{"formula": "PtGe3Se4Te4", "sg": "Cm", "xc": "rVV10", "transverse sound velocity vt of the polycrystalline aggregate [km s⁻¹]": 1.264, "Debye temperature from elastic wave velocities [K]": 142.9}
{"formula": "stannite-type Cu₂HgGeS₄", "case": "(110) biaxial strain, ε = +0.5%", "experiment": "unstrained Cu2HgGeS4 (I-42m): volume = 19.84 Å³/atom (diffraction)", "xc": "PBEsol", "V/N [Å³/atom]": 20}
{"formula": "InAl₃P₂As₂", "sg": "R3m", "case": "under an applied pressure of 6 GPa", "xc": "r²SCAN+D3(BJ)", "calculated direct gap Eg,dir [eV]": 2.466}
{"formula": "Mg₂Ga₃AlO₈", "sg": "R3m", "xc": "M11-L", "calculated energy gap [eV]": 3.8}
{"formula": "Ca₂Ag₃Au", "sg": "R-3m", "case": "cell parameters taken from Ca₂Pd₃Au", "xc": "HSE06", "DOS within ~0.2 eV of EF [states/eV per atom]": 0.474}
{"formula": "InGaS₂", "sg": "Pmn2₁", "xc": "PBEsol", "directionally averaged hole effective mass (harmonic mean) [m₀]": 0.491, "G_VRH [GPa]": 25.31, "modulus of elasticity (Hill average) [GPa]": 61.57, "νH": 0.216, "polycrystalline longitudinal sound velocity [km s⁻¹]": 3.786}
{"formula": "KScSe2", "sg": "P-3m1", "xc": "r2SCAN", "static εr": 14}
{"formula": "Cs2SrFeO6", "sg": "Fm-3m", "xc": "r2SCAN", "remark": "not the ground state", "crystal density [g/cm3]": 4.997, "average nearest-neighbor distance [Å]": 2.154, "lattice constant a [Å]": 8.757, "average Fe-site bond length (6 nearest neighbors) [Å]": 1.820}